Calculations on 2H-ZnSe with SevenNet-0 (machine-learned potential) yield an average volume per atom of 23.7 Å³ per atom. As measured, ZnSe (P63mc) has a volume of 22.39 Å³/atom (diffraction).